SevenNet-0 (machine-learned potential) gives InGa6Sb5As2 (R3m) (+1.5% biaxial strain in the (0001) plane) a volume of 30 Å³ per atom.
WC predicts that Ge2C3 (R3m) (at 2 GPa) has a volume of 11 Å³ per atom.
PET-OMAD-S (machine-learned potential) predicts that Cu2 Mo1 Pt3 (P4/mmm, No. 123) (-0.5% biaxial strain in the (001) plane) has a volume of 14 Å³ per atom.
MACE-MPA-0 (machine-learned potential) predicts that In6GaBi (P4/mmm) has a volume of 27 Å³ per atom.
DFT-PBEsol gives Cs1 F3 Ni1 (Pm$\bar{3}$m, No. 221) a volume of 14 Å³ per atom. When Cs1 F3 Ni1 (P63/mmc) is measured, the volume is 17.60 Å³/atom (diffraction).
DFT-PBEsol gives O6 Pb1 Ta2 (Pmma, No. 51) a volume of 14 Å³ per atom.
SevenNet-0 (machine-learned potential) gives lithium niobite (LiNbO$_{2}$) a volume of 10 Å³ per atom. Experiment gives LiNbO2 (P63/mmc) a volume of 9.66 Å³/atom (diffraction).
DFT (LDA) gives rock-salt YN (+0.75% uniaxial strain along [001]) a volume of 14 Å³ per atom. When unstrained YN (Fm-3m) is measured, the volume is 14.65 Å³/atom (diffraction).
DFT-PBEsol predicts that Zr2NiSi (P-1) has a volume of 17 Å³ per atom.
DFT-PBEsol predicts that Ti7W5 (Cmmm) has a volume of 16 Å³ per atom.
TM gives hexagonal LiO (P63/mmc) (started as P63/mmc) a volume of 8 Å³ per atom. In the lab, it shows a volume of 8.47 Å³/atom (diffraction).
DFT (LDA) predicts that In5 Pd1 (P4/mmm, No. 123) (-0.75% uniaxial strain along [110]) has a volume of 24 Å³ per atom.
HSE03 predicts that NbAgGe2 (P4/nmm) has a volume of 17 Å³ per atom.
r2SCAN+rVV10 predicts that Fe2 N1 S3 (C2/m, No. 12) (C2/m order with 0% unlike pairs) has a volume of 13 Å³ per atom.
PET-OMat-S (machine-learned potential) gives Ni1 Pd1 Si4 Ta2 (Pm, No. 6) a volume of 15 Å³ per atom.
DFT-PBEsol gives Ge3 U1 (Pm$\bar{3}$m, No. 221) a volume of 18 Å³ per atom. In experiments on it, the volume is 18.60 Å³/atom (diffraction).
rMS-RPBEl predicts that Cr1 Pd3 (I4/mmm, No. 139) (-2.4% biaxial strain in the (001) plane) (remark: doubtful) has a volume of 14 Å³ per atom.
PET-MAD-S 1.6 (machine-learned potential) gives Ga1 Ru2 V1 (Pm$\bar{3}$m, No. 221) a volume of 13 Å³ per atom.
r2SCAN+rVV10 predicts that Al2 Mn3 Pd1 Zr2 (P3m1, No. 156) has a volume of 17 Å³ per atom.
PET-MAD-S 1.6 (machine-learned potential) gives Li2MgY3S6 (C2/m) a volume of 20 Å³ per atom.
DFT (LDA) predicts that Co2 Fe1 Ga1 (P4/mmm, No. 123) has a volume of 11 Å³ per atom. Measurements on Co2 Fe1 Ga1 (Fm-3m) find a volume of 11.80 Å³/atom (diffraction).
DFT-r2SCAN gives Co1 Cu2 S3 (Pmmn, No. 59) (-0.5% uniaxial strain along [001]) a volume of 18 Å³ per atom.
rVV10 predicts that C$_{12}$H$_{28}$NiP$_{2}$Se$_{4}$ (P2$_{1}$/c, No. 14) (at 6 GPa) has a volume of 8 Å³ per atom. Measurements on C12H28NiP2Se4 (P21/c) at ambient pressure find a volume of 10.85 Å³/atom (100 K, diffraction).
DFT-PBEsol predicts that W2Ru5Ni (Amm2) has a volume of 14 Å³ per atom.